BaY2Si2O7F2 (P-1): theory against experiment

Volume: measured: 13.37 Å³/atom (293 K, diffraction) | calculated: r2SCAN+rVV10 13.16 Å³/atom; DFT-r2SCAN 13.36 Å³/atom